Calculated properties

PBE predicts that K4RuIrO6 (C2, no. 5) has an energy of formation of -1.10 eV/atom.
HSE06 gives an ultrathin sheet of Sb2Se2Te a theoretical smallest direct gap of 1.374 eV.
PBE gives TaCuAl2 (I4/mmm) (+2.25% shear strain between [100] and [001]) a density of states within about 0.2 eV of the Fermi level of 1.103 states/eV per atom, a mean Fermi velocity of 2.741 10⁵ m/s, an energy relative to the unstrained cell of 1.661 meV/atom and a shear stress of 1.520 GPa.
PBEsol gives an ultrathin sheet of ordered Ta2Se0.5Te0.5 a work function of 3.87 eV.
PBEsol predicts that Zn2Te3O8 (C2/c) has a volume of 14.5 Å³/atom. In the lab, Zn2Te3O8 (C2/c) shows a volume of 14.82 Å³/atom (diffraction).
revTPSS gives Cu2SnTe3 (Cc) a density of states within about 0.4 eV of the Fermi level of 0.224 states/eV per atom.
PBEsol predicts that PbSn4Te5 (I4/mmm, no. 139) has a density of 6.934 g/cm³, a mean distance to the nearest neighbour of 3.142 Å, a lattice constant a of 4.471 Å, a lattice constant c of 31.62 Å and a mean distance from the Te site to its 6 nearest neighbours of 3.162 Å.
PBEsol predicts that Pb2SiGe3 (Cm) has a volume of 27.7 Å³/atom.
PBE+D3(BJ) predicts that ZrCl4 (P2/c) (at 3 GPa) (remark: doubtful) has a hole mass (harmonic mean over directions) of 1.308 m_e.
PBEsol predicts that V3Mn3Sn2 (Amm2) (+1.6% biaxial strain in the (001) plane, other dimensions held) has a mean distance to the nearest neighbour of 2.414 Å, a shortest distance from Mn to its first shell of neighbours of 2.285 Å and a longest distance from Mn to its first shell of neighbours of 2.871 Å.
PBE+D3(BJ) predicts that TiSnS4 (P-3m1, no. 164) (-2.4% (0001) biaxial strain) has a volume of 19.7 Å³/atom.
PW91 gives silica (Fd-3m, no. 227) a volume of 17.6 Å³/atom. Experiment gives it a volume of 15.04 Å³/atom (diffraction).
LDA predicts that ordered AlP0.5As0.5 (P3m1, no. 156) (uniaxial strain ∥ [0001]: +1%) has a mean electron mass of 0.32 m_e.
r2SCAN predicts that ordered Si0.5Sn0.5 (Pmma, no. 51) (remark: without LO-TO splitting) has a top optical phonon of 405 cm-1.
r2SCAN predicts that Co2Pt3Si10 (I4/mmm, no. 139) (-1.2% (001) biaxial strain) has a strain normal to the (001) plane of 1.550 %.
PW91 predicts that Na3Cl2Br (P-6m2, no. 187) (remark: without LO-TO splitting) has a top optical phonon of 241 cm-1.